Calculated properties

Task: estimate the PET-OMAD-S (machine-learned potential) result for triclinic AuPbSnI7 (P1).
Answer: atomic volume 37.3 Å^3/atom

Task: estimate the MACE-MPA-0 (machine-learned potential) result for monoclinic Ga2InBSb4 (Pm).
Answer: Voigt–Reuss–Hill shear modulus 20.04 GPa, polycrystalline Young's modulus (Hill) 52.91 GPa, ν_H 0.320, estimated Vickers hardness (empirical correlation) 3.026 GPa, polycrystalline longitudinal sound velocity 3.704 km s⁻¹ and transverse acoustic velocity v_T in polycrystalline form 1.906 km s⁻¹

Task: estimate the HSE06 result for ScAgO (P4/nmm).
Answer: density of states within about 0.2 eV of the Fermi energy 0.175 states/eV per atom

Task: estimate the PET-OMat-S (machine-learned potential) result for trigonal ordered GaAs0.25Sb0.75 (P3m1) (same cell size and shape as In4AsSb3).
Answer: softest optical mode frequency at q = 0 (negative if unstable) 37.39 1/cm

Task: estimate the rev-vdW-DF2 result for HfZr2Se3Te3 (P3m1) (at 4.5 GPa).
Answer: calculated VBM–CBM gap 0.00 eV

In the lab, LiN3 (C2/m) shows a highest zone-centre phonon of 2092 cm⁻¹ (infrared-active asymmetric azide stretch).
Q: What does PET-MAD-S 1.6 (machine-learned potential) give for tetragonal lithium azide (LiN3) (I4/mcm) (remark: without LO-TO splitting)?
A: The ω_max(Γ) is 2120 1/cm.

Q: What does PBEsol give for Ba4Hf3SnO12 (P4/mmm)?
A: The softest optical mode frequency at q = 0 (negative if unstable) is 55.75 1/cm, the average electronic part of the relative permittivity is 4.741, the directionally averaged long-wavelength refractive index is 2.177 and the Δn (n_e − n_o) is 0.009.

Q: What does HSE06+D3(BJ) give for orthorhombic Tl4O4Cl2IBr (Fmm2)?
A: The calculated VBM–CBM gap is 1.16 eV.

Task: estimate the PBEsol result for rhombohedral ordered AlAs0.2Sb0.8 (R3m).
Answer: softest optical mode frequency at q = 0 (negative if unstable) 37.46 1/cm

Q: What does PBEsol give for orthorhombic PdPtTa2 (Cmmm) (biaxial ε_∥ = +1.5%, (001) plane)?
A: The softest optical mode frequency at q = 0 (negative if unstable) is 61.24 1/cm.

When unstrained SiC (3C, F-43m) is measured, the electronic permittivity is 6.52. When unstrained SiC (cubic, F-43m) is measured, the refractive index is 2.65 (at 589 nm).
Task: estimate the r2SCAN+D4 result for zinc-blende silicon carbide (shear strain of +0.75% between the [110] and [001] directions).
Answer: softest optical mode frequency at q = 0 (negative if unstable) 798.2 1/cm, average electronic part of the relative permittivity 6.505 and directionally averaged long-wavelength refractive index 2.550

Task: estimate the HSE06 result for Sc2Co3Ga (R-3m) (at 2.5 GPa).
Answer: atomic volume 13.6 Å^3/atom

Task: estimate the WC result for trigonal Al2Zn2MgBa (P-3m1).
Answer: atomic volume 22.3 Å^3/atom

Task: estimate the HSE12 result for tetragonal Zn2AgTa (P4mm) (same cell size and shape as TaCuZn2).
Answer: density of states within about 0.2 eV of the Fermi energy 0.227 states/eV per atom and average Fermi velocity 9.563 10⁵ m/s

Q: What does r2SCAN give for rhombohedral Ga4HgP4Te (R3m) (biaxial ε_∥ = -1.2%, (0001) plane) (remark: doubtful: the gap is so narrow that the bands may be crossed or inverted)?
A: The calculated lowest direct band-gap energy E_dir is 0.033 eV.

Task: estimate the HSE06 result for tetragonal Ni6SiAs (P4/mmm).
Answer: formation energy per atom -0.27 eV atom⁻¹

Task: estimate the Stillinger-Weber (force field) result for rhombohedral ordered Cd0.25Zn0.75Se (R3m) (biaxial ε_∥ = +1.2%, (11-20) plane).
Answer: softest optical mode frequency at q = 0 (negative if unstable) 49.10 1/cm

Q: What does PBEsol on HSE06 bands + spin-orbit coupling give for GaAlTeS (P3m1) (-1.6% biaxial strain in the (0001) plane)?
A: The directionally averaged electron mobility at 300 K is 52.04 cm² V⁻¹ s⁻¹, the μ_n (∥ strain plane, avg., 300 K) is 47.98 cm² V⁻¹ s⁻¹ and the μ_n (300 K, normal to strain plane) is 60.16 cm² V⁻¹ s⁻¹.

Q: What does HSE06 give for orthorhombic magnesium gallate (MgGa2O4) (Cmcm)?
A: The calculated lowest direct band-gap energy E_dir is 4.885 eV.

Task: estimate the HSE06 result for tetragonal Sn4AgPd (P4/mmm).
Answer: bulk modulus B_0 71 GPa

Q: What does r2SCAN give for cubic AgPt4La (F-43m)?
A: The EPC constant λ is 0.810 and the electron mean free path λ (300 K) is 3.712 nm.

Task: estimate the LAK result for monoclinic Ag2SiSe3 (P2_1/c) (uniaxially strained by -3.6% along [010], zero transverse strain).
Answer: calculated VBM–CBM gap 1.56 eV

Q: What does r2SCAN give for tetragonal TiBa2S2Te2 (I4/mmm)?
A: The density of states within about 0.2 eV of the Fermi energy is 0.140 states/eV per atom.

Task: estimate the PET-OMat-S+D3(BJ) (machine-learned potential) result for tetragonal LuSi2NbO8 (I-4).
Answer: Voigt–Reuss–Hill shear modulus 103.5 GPa, polycrystalline Young's modulus (Hill) 269.1 GPa, elastic constant C11 416.5 GPa, elastic constant C12 183.7 GPa, elastic constant C13 139.3 GPa and elastic constant C33 302.6 GPa

Experimentally, PdRb2H4 (P42/mnm) has a = 5.827, c = 8.495 Å (diffraction).
Task: estimate the r2SCAN result for tetragonal PdRb2H4 (P4_2/mnm).
Answer: crystal density 3.171 g/cm³, mean nearest-neighbour distance 2.026 Å, a 5.865 Å, lattice parameter c 8.566 Å and mean Rb–neighbor distance (8 nearest neighbors) 2.993 Å

Task: estimate the r2SCAN result for BeGeP2 (I-42d).
Answer: atomic volume 17.5 Å^3/atom

Q: What does r2SCAN+D3(BJ) give for trigonal tellurium disulfide (TeS2) (P-3m1)?
A: The atomic volume is 24.3 Å^3/atom.

Q: What does DD-RSH-CAM give for Ba3WO6 (C2/m)?
A: The calculated VBM–CBM gap is 5.30 eV.

Task: estimate the WC result for monoclinic InYNa2O4 (P2/m) (remark: doubtful).
Answer: harmonic mean of the directional hole effective masses 1.192 m_0

When Ni3Ga (Pm-3m) is measured, a = 3.576 Å.
Q: What does r2SCAN give for Ni3Ga (Pm-3m)?
A: The a is 3.539 Å, the crystal density is 9.209 g/cm³, the mean nearest-neighbour distance is 2.502 Å and the mean Ga–neighbor distance (12 nearest neighbors) is 2.502 Å.

Task: estimate the r2SCAN result for tetragonal BaNa2P2 (I4/mmm).
Answer: atomic volume 24.7 Å^3/atom

Q: What does PET-OMat-S (machine-learned potential) give for tetragonal Al3Co2Ni (P4/mmm)?
A: The formation energy per atom is -0.61 eV atom⁻¹.